First-principles data

Q: What does HSE06 hybrid DFT give for α-cristobalite AlPO₄?
A: The density is 2.140 g/cm³, the mean distance to the nearest neighbour is 1.554 Å, the lattice constant a is 7.249 Å, the lattice constant b is 7.263 Å, the lattice constant c is 7.190 Å and the shortest distance from Al to another atom is 1.733 Å.
As measured, AlPO4 (C2221) has a density of 2.28 g/cm³ (orthorhombic (pseudotetragonal), calculated from X-ray cell) and a = 7.103, b = 7.096, c = 7.011 Å (orthorhombic alpha-cristobalite type, C2221 setting, powder XRD, on the paper's own axes).

Task: estimate the r2SCAN meta-GGA result for Rh₅Cu (No. 123).
Answer: density 11.94 g/cm³, mean distance to the nearest neighbour 2.642 Å, lattice constant a 2.691 Å, lattice constant c 11.11 Å and mean distance from the Rh site to its 12 nearest neighbours 2.672 Å